DFT results

NbMnP in Pnma by SevenNet-l3i5 (machine-learned potential) → atomic volume 13.3 Å³ per atom
WC-type MoP, (10-10) plane strained biaxially by -2% by vdW-DF-cx → atomic volume 14.1 Å³ per atom [experimental value: unstrained MoP (P-6m2): volume = 14.35 Å³/atom (diffraction)]
Ta2Nb2AsBi3 in C2, (001) plane strained biaxially by +1% by LDA → atomic volume 21.0 Å³ per atom
La2MgO4 in I4/mmm by PET-OMat-S+D3(BJ) (machine-learned potential) → atomic volume 13.5 Å³ per atom
V2Nb2TaN5 in R3m, under 6 GPa pressure by PET-OMAD-S (machine-learned potential) → atomic volume 9.5 Å³ per atom
Cd3SeTe2 in P3m1 by PET-MAD-S 1.6 (machine-learned potential) → atomic volume 33.1 Å³ per atom
TiSn3S5Se3 in P3m1, -1.2% uniaxial strain along [1-100] by PET-OMAD-S+D3(BJ) (machine-learned potential) → atomic volume 21.1 Å³ per atom
GeBi2Te4 in R3m, (0001) plane strained biaxially by -3% by rVV10 → atomic volume 33.2 Å³ per atom [experimental value: unstrained GeBi2Te4 (R-3m): volume = 29.61 Å³/atom (diffraction)]
In2Cu3Ag3 in Pmm2, uniaxially strained by -1% along [100] by PET-OMat-S (machine-learned potential) (remark: doubtful: it relaxed to a cell whose proportions differ from the given one's by over 8%) → atomic volume 17.9 Å³ per atom
Sc2MgC2 in P-6m2, (0001) plane strained biaxially by +1% by MACE-MPA-0 (machine-learned potential) → atomic volume 15.3 Å³ per atom
NiPtCd4Li2 in R-3m by PBE → atomic volume 16.9 Å³ per atom
Mn3InC in Pm-3m by MACE-MPA-0 (machine-learned potential) → atomic volume 12.7 Å³ per atom